Simulation summary

silver molybdenum oxide Ag<sub>6</sub>Mo<sub>10</sub>O<sub>33</sub> (space group P-1, no. 2) / revPBE (remark: it relaxed far from the starting structure) / V/N: 20.4 Å^3/atom; vs expt.: volume 13.71 Å³/atom (diffraction)